DFT results

compound & symmetry & method & cell volume per atom [A^3/atom] & experiment \\
\hline
GdPd$_3$B & Pm$\bar{3}$m & LDA+U & 15.2 & volume = 14.25 Å³/atom (diffraction) \\
Li$_2$HgGeS$_3$Se & Cm & HSE06 & 22.0 & - \\
MgZnInAl$_2$ & I4mm & r2SCAN & 20.0 & - \\
Nb$_2$V$_2$Pt & Cm & r2SCAN & 15.5 & - \\
YSc$_3$Ru$_6$Ni$_2$ & R3m & PBEsol & 15.6 & - \\
FeNiTi$_2$O$_6$ & R3 & SCAN+rVV10 & 10.1 & - \\
CuFe$_3$Ni$_3$ & R3m & PBEsol & 10.8 & - \\
Sc$_2$Ni$_3$ & Cmce & PBEsol & 14.7 & - \\